Calculated properties

- fluorite CaF2: vdW-DF-cx cell parameter a 5.444 Å; vs experiment: a = 5.451 Å
- SrBi2O6 (space group P-31m): r2SCAN+D4 cell parameter a 5.563 Å, c 5.322 Å; vs experiment: a = 5.541, c = 5.34 Å (diffraction)
- Hf2Au (space group I4/mmm): vdW-DF2 cell parameter a 3.315 Å, c 11.982 Å; vs experiment: a = 3.231, c = 11.606 Å (X-ray powder diffraction)
- scheelite-type CaMoO4: MS2 cell parameter a 5.227 Å, c 11.385 Å; vs experiment: a = 5.226, c = 11.43 Å (scheelite, 298 K, X-ray diffraction)
- A15 AuTi3: B3LYP cell parameter a 5.131 Å; vs experiment: a = 5.095 Å (A15)
- Cs2I6Sn double perovskite: r2SCAN+D4 cell parameter a 11.730 Å; vs experiment: a = 11.628 Å (cubic, powder, 298 K, XRD Rietveld refinement)
- indium bromide InBr3 (space group C2/m, monoclinic): BEEF-vdW cell parameter a 6.956 Å, unit cell dimension b 12.036 Å, c 7.102 Å, β 108.66 °; vs experiment: a = 6.646, b = 11.641, c = 6.633 Å (diffraction, on the paper's own axes)
- Bi4O3(BO3)2 (space group P21/c): LDA cell parameter a 11.023 Å, unit cell dimension b 6.458 Å, c 10.962 Å, β 90.80 °